ordered In₀.₅Ga₀.₅P₀.₃₇₅As₀.₆₂₅ (P3m1) / HSE06 / theoretical largest spacing between adjacent energy levels near the Fermi level: 0.598 eV / theoretical occupied-unoccupied gap: 0.598 eV
AuCl₃Fr (I4/mmm) / AK13 / theoretical largest spacing between adjacent energy levels near the Fermi level: 2.276 eV / theoretical occupied-unoccupied gap: 0.908 eV
kesterite-type copper zinc tin sulfide, Co-on-Sn substitution (Co_Sn), substitution level 1/5 / HSE06 (remark: doubtful: the moment doesn't fit the electron count, so bands are partly filled on this k-mesh) / theoretical largest spacing between adjacent energy levels near the Fermi level: 1.215 eV / theoretical occupied-unoccupied gap: 0.000 eV / net spin magnetic moment per cell: 2.733 μ_B / largest atomic spin magnetic moment: 2.416 μ_B
orthorhombic barium disilicide / WC / theoretical largest spacing between adjacent energy levels near the Fermi level: 0.762 eV / theoretical occupied-unoccupied gap: 0.762 eV; vs measured: band gap = 1.3 eV (orthorhombic BaSi2 type, 300 K, indirect)
Mg₂GeO₄ (magnesium orthogermanate) (Imma) / BLYP / theoretical largest spacing between adjacent energy levels near the Fermi level: 2.696 eV / theoretical occupied-unoccupied gap: 2.696 eV; vs measured: Mg2GeO4 (spinel, Fd-3m): optical gap = 5.1 eV (film, spectroscopic ellipsometry)
huntite C₄CaMg₃O₁₂, Se-on-O substitution (Se_O) (site 2 of 3), substitution level 1/24 / RS-DDH / theoretical largest spacing between adjacent energy levels near the Fermi level: 6.354 eV / theoretical occupied-unoccupied gap: 6.354 eV
rutile stannic oxide (P4₂/mnm), Ru-on-Sn substitution (Ru_Sn), substitution level 1/8 / DSH / theoretical largest spacing between adjacent energy levels near the Fermi level: 3.833 eV / theoretical occupied-unoccupied gap: 3.833 eV / net spin magnetic moment per cell: 2 μ_B / largest atomic spin magnetic moment: 1.473 μ_B; vs measured: SnO2 (P42/mnm): band gap = 3.6 eV (n-type)
AsH₂InO₅ (P1̄), Sn-on-As substitution (Sn_As), substitution level 1/4 / HSE06 / theoretical largest spacing between adjacent energy levels near the Fermi level: 2.775 eV / theoretical occupied-unoccupied gap: 2.775 eV / net spin magnetic moment per cell: 1 μ_B / largest atomic spin magnetic moment: 0.756 μ_B
ordered Mg₀.₂₅Zn₀.₇₅O (Cmmm), Sn-on-Zn substitution (Sn_Zn) (site 2 of 2), substitution level 1/12 / mBJ / theoretical largest spacing between adjacent energy levels near the Fermi level: 1.522 eV / theoretical occupied-unoccupied gap: 1.522 eV; vs measured: Mg0.25Zn0.75O (alloy, wurtzite, P63mc): band gap = 3.8 eV (film, 300 K, optical absorption)
AgCNO (P2₁/m), Ga-on-Ag substitution (Ga_Ag), substitution level 1/8 / PBEsol0 / theoretical largest spacing between adjacent energy levels near the Fermi level: 4.692 eV / theoretical occupied-unoccupied gap: 4.692 eV
Al₁₃Ge₂P₁₀Sb₅ (P1), close dopant pair / r²SCAN / theoretical largest spacing between adjacent energy levels near the Fermi level: 0.617 eV / theoretical occupied-unoccupied gap: 0.379 eV
inverse spinel Al₅LiO₈, neutral Al antisite on the Li site (Al_Li), supercell of 56 atoms / HSE06 / theoretical largest spacing between adjacent energy levels near the Fermi level: 6.696 eV / theoretical occupied-unoccupied gap: 0.000 eV
O₇PbZr₃ (P2₁/m) / r2SCAN+rVV10 / theoretical largest spacing between adjacent energy levels near the Fermi level: 3.471 eV / theoretical occupied-unoccupied gap: 3.471 eV
Hf₂O₉Pb₃Sn (P3m1), N-on-O substitution (N_O) (site 2 of 3), substitution level 1/18 / HSE06 (remark: doubtful: the run may have ended in a false, metastable or unconverged electronic or spin state) / theoretical largest spacing between adjacent energy levels near the Fermi level: 1.675 eV / theoretical occupied-unoccupied gap: 0.000 eV / largest atomic spin magnetic moment: 0.594 μ_B
FeSSe (P2₁/c) / DD-RSH-CAM / theoretical largest spacing between adjacent energy levels near the Fermi level: 2.357 eV / theoretical occupied-unoccupied gap: 2.357 eV
ordered Hg₀.₁₂₅Zn₀.₈₇₅S (Cm), neutral Hg antisite on the Zn site (Hg_Zn) (site 1 of 7), supercell of 32 atoms / HSE06 / theoretical largest spacing between adjacent energy levels near the Fermi level: 2.484 eV / theoretical occupied-unoccupied gap: 2.484 eV
BaHgSnSr (F4̄3m), Si-on-Sn substitution (Si_Sn), substitution level 1/8 / HSE06 / theoretical largest spacing between adjacent energy levels near the Fermi level: 0.462 eV / theoretical occupied-unoccupied gap: 0.462 eV
AlNbO₅Sr (C2/c), Ta-on-Nb substitution (Ta_Nb), substitution level 1/4 / HSE06 / theoretical largest spacing between adjacent energy levels near the Fermi level: 4.852 eV / theoretical occupied-unoccupied gap: 4.852 eV
MgZnS2 (Pna21), Se substituting for S (site 2 of 2), 1 in 16 / GW (G₀W₀@r2SCAN) / theoretical largest spacing between adjacent energy levels near the Fermi level: 4.428 eV / theoretical occupied-unoccupied gap: 4.428 eV
Al₅GaSb₆ (R3), Hg-on-Ga substitution (Hg_Ga), substitution level 1/4 / GGA-PBEsol / theoretical largest spacing between adjacent energy levels near the Fermi level: 0.689 eV / theoretical occupied-unoccupied gap: 0.000 eV
As₂K₂OSc₂ (I4/mmm), neutral As monovacancy (V_As), supercell of 35 atoms / HSE06 / theoretical largest spacing between adjacent energy levels near the Fermi level: 0.833 eV / theoretical occupied-unoccupied gap: 0.000 eV
CoI₄Rb₂ (P2₁/m) / EV93 / theoretical largest spacing between adjacent energy levels near the Fermi level: 1.193 eV / theoretical occupied-unoccupied gap: 1.193 eV
BaO₅SiZr (C2/c), Sr-on-Ba substitution (Sr_Ba), substitution level 1/4 / HISS / theoretical largest spacing between adjacent energy levels near the Fermi level: 6.686 eV / theoretical occupied-unoccupied gap: 6.686 eV
Cd2GeSe4 (I-4), neutral Cd interstitial, 35-atom cell / r²SCAN / theoretical largest spacing between adjacent energy levels near the Fermi level: 1.201 eV / theoretical occupied-unoccupied gap: 0.000 eV